crystal & space group & system & method & remark & result & measured \\
\hline
Ti6NbAl5 & Cmmm & +2.4% biaxial strain in the (010) plane, other dimensions held & DFT-PBEsol & - & theoretical band gap E$_g$ 0.00 eV & - \\
TiVO4 & I-4m2 & - & PBEsol+SOC & - & net spin moment 0.16 μB/atom & - \\
monoclinic BaPd$_2$S$_4$ & P2$_1$/m, No. 11 & - & evGW0@PBEsol & - & theoretical band gap E$_g$ 1.65 eV & - \\
tetragonal Zr$_2$PdSi$_2$ & P4/mbm, No. 127 & - & DFT (LDA) & doubtful: it includes the strain energy of another functional's geometry & energy per atom referenced to the C2/m structure 21.04 meV atom⁻¹ & - \\
monoclinic KAuTeSe$_2$ & C2/c, No. 15 & - & DFT-PBEsol & doubtful & mean clamped-ion dielectric constant 11.80; long-wavelength index of refraction (isotropic average) 3.435 & - \\
tetragonal Co$_3$Pd$_5$ & P4/mmm, No. 123 & ε$_{biax}$ = -1.5% in the (001) plane & DFT (LDA) & - & net spin moment 0.90 μB/atom & - \\
hexagonal Nb$_3$GeO$_6$ & P6$_3$22, No. 182 & - & MACE-MPA-0 (machine-learned potential) & - & bulk modulus K 173 GPa & - \\
CuAlOSe & P4/nmm & - & rev-vdW-DF2 & - & atomic volume 13.8 Å^3/atom & - \\
C2H7N3O2 & P-1 & at 2 GPa & rVV10 & without LO-TO splitting & maximum zone-center phonon frequency (no LO-TO splitting) 3177 cm-1 & - \\
orthorhombic TaNiGe & Imm2, No. 44 & - & SevenNet-0 (machine-learned potential) & - & lowest zone-centre optic mode frequency (negative when imaginary) 54.22 cm-1 & - \\
triclinic C$_{22}$H$_{12}$S$_4$ & P$\bar{1}$, No. 2 & external pressure of 4 GPa & PET-MAD-S 1.6+D3(BJ) (machine-learned potential) & - & atomic volume 9.1 Å^3/atom & C22H12S4 (P-1) at ambient pressure: volume 10.92 Å³/atom (93 K, diffraction) \\
CuIr7 & Fm-3m & -3% biaxial strain in the (001) plane, other dimensions held & DFT-PBEsol & doubtful: the average over energy may be far from the value at the Fermi level itself, and can even change the other way & D(E) averaged from about 0.2 eV below to about 0.2 eV above E$_F$ 1.196 states/eV per atom & - \\
trigonal CoNiIr & P3m1, No. 156 & - & DFT (r2SCAN) & doubtful: it includes the strain energy of another functional's geometry & formation energy per atom 0.06 eV atom⁻¹ & - \\
SO4 & C2/c & - & rVV10 & - & net spin moment 0.40 μB/atom & - \\
cubic TiTaFeCo & F$\bar{4}$3m, No. 216 & - & DFT (LDA) & doubtful & atomic volume 12.9 Å^3/atom & - \\
tetragonal Co$_2$Pt$_2$Ni$_3$Al$_7$ & P4/mmm, No. 123 & - & MACE-MPA-0 (machine-learned potential) & - & bulk modulus K 186 GPa & - \\
rhombohedral Nb$_3$W$_2$Mo$_2$ & R$\bar{3}$m, No. 166 & - & PET-OMat-S (machine-learned potential) & - & lowest zone-centre optic mode frequency (negative when imaginary) 130.4 cm-1 & - \\
monoclinic ordered Zr$_{0.5}$Ti$_{0.5}$Se$_2$ & P2/m, No. 10 & uniaxially strained by -3% along [010] & rVV10 & - & atomic volume 23.9 Å^3/atom & unstrained Zr0.5Ti0.5Se2 (P2/m): volume 23.13 Å³/atom (diffraction) \\
monoclinic PbTi$_3$O$_7$ & P2$_1$/m, No. 11 & ε = +3% along [010], all other strain components zero & DFT-PBEsol & - & E$_{strain}$ 9.474 meV atom⁻¹; uniaxial tensile stress (negative in compression) 8.336 GPa & - \\
Sr3Ca5Ni2S12 & R32 & -1.6% biaxial strain in the (11-20) plane & WC & - & theoretical band gap E$_g$ 0.29 eV & - \\
Al2 Cr1 O8 Te1 & Cmmm & - & DFT-PBEsol & - & formation energy per atom -2.16 eV atom⁻¹ & - \\
Bi2STeH2 & P-3m1 & - & DFT (r2SCAN) & - & D(E) averaged from about 0.2 eV below to about 0.2 eV above E$_F$ 0.048 states/eV per atom & - \\
tetragonal Co$_3$Pt$_5$ & P4/mmm, No. 123 & - & SCAN+rVV10 & - & formation energy per atom -0.23 eV atom⁻¹ & - \\
1T-NbS2 & P-3m1 & -1.5% uniaxial strain along [0001] & r²SCAN+D3(BJ) & - & theoretical band gap E$_g$ 0.00 eV & unstrained NbS2 (phase not stated): band gap 0 eV (a metal, no gap) \\
monoclinic MgPbSn$_2$Se$_4$ & P2/m, No. 10 & - & MACE-MPA-0 (machine-learned potential) & - & atomic volume 27.0 Å^3/atom & - \\
trigonal SnMg$_2$S$_3$ & P3m1, No. 156 & - & HLE17 & - & average electron effective mass 0.90 m0 & - \\
kesterite-type Cu$_2$ZnSnSe$_4$ & - & uniaxially strained by -2% along [100] & PET-OMat-S (machine-learned potential) & - & E$_{strain}$ 1.159 meV atom⁻¹; uniaxial tensile stress (negative in compression) -0.752 GPa & - \\
monoclinic TiAl$_5$TaRe$_2$ & Cm, No. 8 & at the lattice parameters of TiAl$_5$TaMn$_2$ & AM05 & - & D(E) averaged from about 0.2 eV below to about 0.2 eV above E$_F$ 0.505 states/eV per atom & - \\
Ba2Cu2BiAs & P-6m2 & P-6m2 order with 50% unlike pairs & DFT-PBEsol & - & D(E) averaged from about 0.4 eV below to about 0.4 eV above E$_F$ 0.254 states/eV per atom; E − E(P$\bar{6}$m2 order, 0% unlike pairs) -13.30 meV atom⁻¹ & - \\
MnAl5 & P-62m & - & optB88-vdW & - & theoretical band gap E$_g$ 0.00 eV & - \\
cassiterite (SnO$_2$) & - & - & LAK & - & theoretical band gap E$_g$ 1.93 eV & band gap 3.6 eV (n-type) \\
CsRb2Ag3As2 & R-3m & - & PET-MAD-S 1.6 (machine-learned potential) & without LO-TO splitting & maximum zone-center phonon frequency (no LO-TO splitting) 228 cm-1 & - \\